DFT results

r2SCAN+D4 predicts that rubidium metaborate in R-3c has a mean atomic volume of 15.9 Å³ per atom. Measurements on it find a volume of 16.12 Å³/atom (293 K, diffraction).

HSE06 hybrid DFT gives cubic cadmium(II) telluride an ε∞ of 7.08. Experiment gives it an electronic permittivity of 7.21.

DD-r2SCANH with spin-orbit coupling predicts that rock-salt RbI in Fm-3m (on the r2SCAN+rVV10 structure) has a calculated band-gap energy of 6.24 eV. Measurements on it find an optical gap of 5.7 eV (lowest absorption peak).

r2SCAN+D3 predicts that LaPdBi in F-43m has a K0 of 80 GPa.

revPBE predicts that layered perovskite SRO214 has a mean atomic volume of 14.2 Å³ per atom. As measured, it has a volume of 13.56 Å³/atom (diffraction).

r2SCAN0 gives KZn4(BO3)3 in P2/c an enthalpy of formation of -2.20 eV atom⁻¹.

r2SCAN+rVV10 predicts that Mg3Cd in P63/mmc has an enthalpy of formation of -0.07 eV atom⁻¹. As measured, Mg3Cd (P63/mmc) has a formation enthalpy of -22.6 kJ/mol for Mg3Cd (298 K).

RPBE gives LiCuVO4 in Imma (remark: it relaxed far from the starting structure; in its own antiferromagnetic order) a net magnetization of 0.00 μ_B/atom. In the lab, it shows a saturation moment per atom of 0.1643 μB (single crystal, in a saturating field, along c, 1.3 K, pulsed-field magnetisation).

PBE+D3 gives RbOs2O6 in Fd-3m a mean atomic volume of 14.6 Å³ per atom. Measurements on RbOs2O6 (Fd-3m) find a volume of 14.37 Å³/atom (300 K, diffraction).

revTPSS gives yttrium hexaboride in Pm-3m a G (polycrystalline average) of 82.1 GPa, a Young's modulus (isotropic average) of 213 GPa, an isotropic transverse contraction ratio of 0.299, an elastic stiffness coefficient c11 of 473 GPa, an elastic stiffness coefficient c12 of 28.7 GPa and an elastic stiffness coefficient c13 of 28.7 GPa. As measured, it has a Young's modulus of 383 GPa.

DFT (PBE) predicts that PbBi2S4 in Pnma (remark: it relaxed far from the starting structure) has a G (polycrystalline average) of 15.8 GPa, a Young's modulus (isotropic average) of 40.5 GPa, an isotropic transverse contraction ratio of 0.286, an elastic stiffness coefficient c11 of 43.1 GPa, an elastic stiffness coefficient c12 of 15.2 GPa and an elastic stiffness coefficient c13 of 7.2 GPa.

B3LYP predicts that YNiAl in P-62m has a mean atomic volume of 18.6 Å³ per atom.